Simulation summary

La$_2$BaS$_4$ (Cc)
functional: r2SCAN
ΔH$_f$: -2.49 eV per atom

Fe$_4$Rb$_2$O$_7$ (P$\bar{3}$1m)
functional: r²SCAN+U
ρ$_{calc}$: 5.04 g/cc
energy above the convex hull of competing phases: 17 meV/atom

perovskite TiHgO$_3$ (R$\bar{3}$c)
functional: PBE
ρ$_{calc}$: 8.38 g/cc
energy above the convex hull of competing phases: 122 meV/atom
cohesive energy of the solid: 4.80 eV per atom

USrO$_4$ (R$\bar{3}$m)
functional: r2SCAN
ΔH$_f$: -3.45 eV per atom
measured: formation enthalpy = -1990.3 kJ/mol (α, 298.15 K, solution calorimetry)

Mn$_5$LiO$_8$ (I$\bar{4}$m2)
functional: r2SCAN
computed VBM–CBM gap: 0.00 eV

Fe$_2$ThSi$_2$ (Fmmm)
functional: r2SCAN
ρ$_{calc}$: 8.13 g/cc
energy above the convex hull of competing phases: 169 meV/atom
cohesive energy of the solid: 5.29 eV per atom
total density of states (TDOS) at E$_F$: 0.44 per eV per atom

johannsenite (MnCaSi$_2$O$_6$)
functional: r²SCAN+U
atomic volume: 11.6 Å3/atom
measured: volume = 11.65 Å³/atom (diffraction)

Ti$_4$La$_2$O$_{11}$ (C2/m)
functional: r2SCAN
atomic volume: 12.1 Å3/atom